DFT results

According to DFT (r2SCAN), β-Li₂Te₂O₅ has a cell volume per atom of 14.4 Å³ per atom. Experiment gives Li2Te2O5 (Pccn) a volume of 14.24 Å³/atom (diffraction).